formula & symmetry & system & theory & result & lab value \\
\hline
Al4CO4 (aluminium tetraoxycarbide) & Cmc2_1, No. 36 & - & r2SCAN+rVV10 & formation energy -2.50 eV/atom & formation enthalpy = -2303 kJ/mol (powder, 298.15 K, vapour pressure measurements) \\
Li5TaMo5Se8 & P1, No. 1 & neutral selenium-site vacancy, Se-rich regime & r2SCANh & formation energy 3.53 eV & - \\
Li12Mg3Hf2Zr7N18 & C2/m, No. 12 & - & HSE06 & calculated band gap with spin-orbit coupling 2.41 eV & - \\
ordered Sr0.75Ca0.25O2 (105) surface & I4/mcm, No. 140 & - & r2SCAN & surface energy 1.11 J/m2 & - \\